DFT results

r2SCAN run on potassium tetrachloridoferrate(III) (space group P2_1/c), spins alternating (010) planes finished: maximum spin magnetic moment on a single atom = 3.903 Bohr magnetons, ΔE relative to the FM-initialized calculation = -2.58 meV per Fe atom
r2SCAN run on LiCrS2 (space group C2/m), +1% uniaxial strain along [001], other dimensions held finished: maximum spin magnetic moment on a single atom = 2.875 Bohr magnetons [lab value: unstrained LiCrS2 (P-3m1): ordered moment 2.26 μB (for Cr, powder neutron diffraction)]
PBE run on Ca2Fe2ZnSn6 (space group Cmcm) finished: maximum spin magnetic moment on a single atom = 2.460 Bohr magnetons
PBE+U run on La2TiCrO7 (space group Cmc21) finished: maximum spin magnetic moment on a single atom = 2.060 Bohr magnetons
RPBE run on LiCoF4 (space group P21/c), +2% uniaxial strain along [100] (remark: not the ground state) finished: maximum spin magnetic moment on a single atom = 3.105 Bohr magnetons [lab value: LiCoF4 (P21/c): ordered moment 3.62 μB (for Co, at 2 K, by neutron diffraction, on a powder)]
PBE+U run on NaMn2Si3O9 (space group P-1) finished: maximum spin magnetic moment on a single atom = 4.350 Bohr magnetons
HSE06 run on Ga3CeO4 (space group Amm2), at 15 GPa finished: maximum spin magnetic moment on a single atom = 0.885 Bohr magnetons
revPBE run on Bi2FeAlO6 (space group Pmm2) (remark: not the ground state) finished: maximum spin magnetic moment on a single atom = 3.447 Bohr magnetons
r2SCAN run on Sr4Fe2In2O9 (space group Fmmm) finished: maximum spin magnetic moment on a single atom = 3.510 Bohr magnetons
HSE06 run on Bi2FeGaO6 (space group R3) finished: maximum spin magnetic moment on a single atom = 4.182 Bohr magnetons
r2SCAN run on RbTl2CrO3 (space group Pnma) finished: maximum spin magnetic moment on a single atom = 2.780 Bohr magnetons
r2SCAN run on Cu3CrF6 (space group I4/mmm) finished: maximum spin magnetic moment on a single atom = 2.960 Bohr magnetons
PBE+U run on Eu3Co11C4 (space group P6/mmm) finished: maximum spin magnetic moment on a single atom = 6.740 Bohr magnetons
PBE run on rhombohedral iron trifluoride finished: maximum spin magnetic moment on a single atom = 4.027 Bohr magnetons [lab value: ordered moment 4.45 μB (rhombohedral, for Fe, neutron diffraction)]
PBE+U run on LaV4Ag3O12 (space group C2/m) finished: maximum spin magnetic moment on a single atom = 1.000 Bohr magnetons
PBE run on cubic potassium hexabromorhenate(IV), -1.2% biaxial strain in the (001) plane (remark: not the ground state) finished: maximum spin magnetic moment on a single atom = 2.348 Bohr magnetons, strain energy = 0.580 meV/atom, mean in-plane stress σ∥ (positive = tensile) = -0.214 GPa
LDA+U run on CoZnO2 (space group P3m1), -0.75% biaxial strain in the (0001) plane (remark: not the ground state) finished: maximum spin magnetic moment on a single atom = 2.723 Bohr magnetons
PBE run on Cr2IBr5, 2D form finished: maximum spin magnetic moment on a single atom = 2.746 Bohr magnetons
LAK run on HfNb2TiO8 (space group Cmm2), +3% biaxial strain in the (010) plane finished: maximum spin magnetic moment on a single atom = 0.711 Bohr magnetons
r2SCAN run on MgBi2CrO6 (space group R3) finished: maximum spin magnetic moment on a single atom = 2.540 Bohr magnetons
r2SCAN run on CsNi2F5 (space group Imma) finished: maximum spin magnetic moment on a single atom = 1.750 Bohr magnetons
r2SCAN run on LaCrTeO6 (space group P-31c) finished: maximum spin magnetic moment on a single atom = 2.850 Bohr magnetons
PBEsol run on WFeCu2Sb2 (space group P4mm), +3% uniaxial strain along [110] finished: maximum spin magnetic moment on a single atom = 1.871 Bohr magnetons, strain energy = 8.249 meV/atom, uniaxial tensile stress (negative in compression) = 5.360 GPa
PBE run on KNiP3O9 (space group R3), +0.75% biaxial strain in the (11-20) plane finished: maximum spin magnetic moment on a single atom = 1.656 Bohr magnetons, strain energy = 0.207 meV/atom, mean in-plane stress σ∥ (positive = tensile) = 0.605 GPa
r2SCAN run on CuCrV2O8 (space group C2/m) finished: maximum spin magnetic moment on a single atom = 2.680 Bohr magnetons
PW91 run on La2NiSiO6 (space group P-1) finished: maximum spin magnetic moment on a single atom = 1.564 Bohr magnetons
r2SCAN run on MnGeS2 (space group C2/m), -1.5% biaxial strain in the (001) plane, other dimensions held finished: maximum spin magnetic moment on a single atom = 4.332 Bohr magnetons
r2SCAN run on V2MnO3F3 (space group Pmn21) finished: maximum spin magnetic moment on a single atom = 4.350 Bohr magnetons
LDA run on SbFeO2F2 (space group C2/c), -1% biaxial strain in the (100) plane finished: maximum spin magnetic moment on a single atom = 4.108 Bohr magnetons
r2SCAN run on Mn2Sn4O9F2 (space group C2/m) finished: maximum spin magnetic moment on a single atom = 4.600 Bohr magnetons
PBEsol run on Ca2FeSnO6 (space group P4/mmm) finished: maximum spin magnetic moment on a single atom = 2.762 Bohr magnetons
PBE run on 2H-BaMnO3 (space group P63/mmc) finished: maximum spin magnetic moment on a single atom = 2.451 Bohr magnetons [lab value: ordered moment 1.31 μB (for Mn, 1.7 K, neutron powder diffraction)]